Simulation summary

compound; symmetry; functional; remark; magnetic moment [μB per atom]; observed
chromium germanium telluride; R-3, rhombohedral; r2SCAN; the magnetic order is undecided; 0.60; saturation moment per atom = 0.6 μB (layered van der Waals honeycomb, single crystal, 2 K, isothermal magnetization)